Task: estimate the DFT-PBE result for calcium titanium niobium oxide (Ca₂TiNbO₆) (No. 123) (remark: doubtful: it includes the strain energy of another functional's geometry).
Answer: heat of formation -3.00 eV atom⁻¹

Q: What does DFT-r2SCAN give for niobium zirconium nitride (NbZr₄N₅) (No. 71)?
A: The heat of formation is -1.82 eV atom⁻¹.

Q: What does DFT-PBEsol give for ruthenium iridium vanadium oxide (RuIr₂VO₈) (No. 35)?
A: The heat of formation is -1.34 eV atom⁻¹.

Task: estimate the DFT-PBE result for SnSi₅C₆ (No. 156).
Answer: heat of formation 0.00 eV atom⁻¹

Task: estimate the DFT-PBEsol result for Pb2SiC (Cm).
Answer: heat of formation 0.64 eV atom⁻¹

Q: What does DFT-PBE give for magnesium zinc selenide (Mg₄ZnSe₅) (No. 87)?
A: The heat of formation is -1.06 eV atom⁻¹.

Q: What does DFT-PBEsol give for titanium molybdenum nickel silicide (TiMoNi₂Si₄) (No. 10) (remark: doubtful: it includes the strain energy of another functional's geometry)?
A: The heat of formation is -0.48 eV atom⁻¹.

Q: What does PET-MAD-S 1.6 (machine-learned potential) give for Ag₂Ga₂SeTe₃ (No. 42)?
A: The heat of formation is -0.21 eV atom⁻¹.

Q: What does PBE+D3(BJ) give for Sb₄STe₅ (No. 6)?
A: The heat of formation is -0.14 eV atom⁻¹.

Task: estimate the DFT-PBEsol result for AlCo2Ni (P21/m).
Answer: heat of formation -0.21 eV atom⁻¹

Q: What does PBE+D3 give for Al₂PAs (No. 160) (remark: doubtful: it includes the strain energy of another functional's geometry)?
A: The heat of formation is -0.56 eV atom⁻¹.

Q: What does DFT-r2SCAN give for SnAsGe₂ (No. 25) (remark: doubtful: it includes the strain energy of another functional's geometry)?
A: The heat of formation is 0.29 eV atom⁻¹.

Q: What does DFT-r2SCAN give for TaWSi₂C₄ (No. 156)?
A: The heat of formation is 0.05 eV atom⁻¹.

Q: What does rev-vdW-DF2 give for B₂NP (No. 164)?
A: The heat of formation is 1.09 eV atom⁻¹.

Task: estimate the SevenNet-l3i5 (machine-learned potential) result for sodium silver fluoride (Na₃Ag₂F₅) (No. 139).
Answer: heat of formation -2.06 eV atom⁻¹

Task: estimate the DFT-r2SCAN result for Ir4CoAl3 (P3m1) (remark: doubtful: it includes the strain energy of another functional's geometry).
Answer: heat of formation -0.45 eV atom⁻¹

Task: estimate the PBE+D3(BJ) result for HfSSe (No. 156) (P3m1 chemical order, 38% hetero-pairs).
Answer: heat of formation -1.51 eV atom⁻¹

Task: estimate the DFT (LDA) result for rutile-type MgH₂ (remark: doubtful: it includes the strain energy of another functional's geometry).
Answer: heat of formation -0.31 eV atom⁻¹
In experiments on it, the formation enthalpy is -74 kJ/mol (298 K).

Task: estimate the PET-OMAD-S (machine-learned potential) result for scandium gallium aluminum nitride (ScGaAl₂N₄) (No. 111).
Answer: heat of formation -1.26 eV atom⁻¹

Q: What does PBE+U give for rubidium palladium iron oxide (Rb₃PdFeO₄) (No. 63)?
A: The heat of formation is -1.39 eV atom⁻¹.

Q: What does RPBE give for AuSn₂ intermetallic (No. 139)?
A: The heat of formation is -0.01 eV atom⁻¹.
When AuSn2 (Pbca) is measured, the formation enthalpy is -42.5 kJ/mol (by solution calorimetry).

Task: estimate the optB88-vdW result for W3GeSi5 (Cm) (remark: doubtful: it includes the strain energy of another functional's geometry).
Answer: heat of formation -0.12 eV atom⁻¹

Q: What does MACE-MPA-0 (machine-learned potential) give for MgGe₂HfO₅ (No. 156) (remark: doubtful: it includes the strain energy of another functional's geometry)?
A: The heat of formation is -2.11 eV atom⁻¹.

Q: What does PBE+D3 give for Ag₂PbAsI (No. 156)?
A: The heat of formation is -0.16 eV atom⁻¹.